| Compound | Space group | System | Theory | Result | lab value |
|---|---|---|---|---|---|
| Au | Fm-3m | - | DFT-PBE | atomic volume 18.2 A^3/atom | volume = 16.96 Å³/atom (diffraction) |
| wurtzite AsGa | P6_3mc, No. 186 | - | HSE06@PBE | theoretical Eg (direct) 1.241 eV | AsGa (cubic, F-43m): band gap = 1.35 eV |
| α-BW | - | - | DFT-PBE | atomic volume 10.5 A^3/atom | volume = 10.27 Å³/atom (diffraction) |
| hcp Sc | P6_3/mmc, No. 194 | - | DFT-PBEsol | theoretical density 3.156 g/cm^3; ⟨dNN⟩ 3.169 angstrom; unit-cell parameter a 3.278 angstrom; unit-cell edge length c 5.084 angstrom; mean Sc-site bond distance (CN = 12) 3.223 angstrom | density = 2.99 g/cm³ (hexagonal, 298 K), a = 3.31, c = 5.25 Å (hcp (A3)) |
| wurtzite SZn | - | (0001)-plane biaxial strain: +3% | DFT-PBEsol | wavenumber of the lowest-lying optical phonon at the Brillouin zone centre (negative if imaginary) 69.68 cm^-1; κl,avg (300 K) 28.74 W/mK; κph ∥ c at 300 K 28.45 W/mK | SZn (cubic, F-43m): thermal conductivity = 27 W/(m K) (single crystal, undoped); unstrained SZn (zincblende, F-43m): thermal conductivity = 0.26 W/(cm K) (300 K) |
| tetragonal Cu2PtRh | P4mm, No. 99 | - | DFT-PBEsol | atomic volume 12.9 A^3/atom | - |
| hexagonal Li3P | P63/mmc | +2% biaxial strain in the (11-20) plane | DFT (LDA) | hole effective mass (harmonic mean over directions) 0.581 m0 | - |
| fluorite-type PtSn2 | Fm-3m | - | DFT-r2SCAN | atomic volume 22.7 A^3/atom | volume = 22.25 Å³/atom (diffraction) |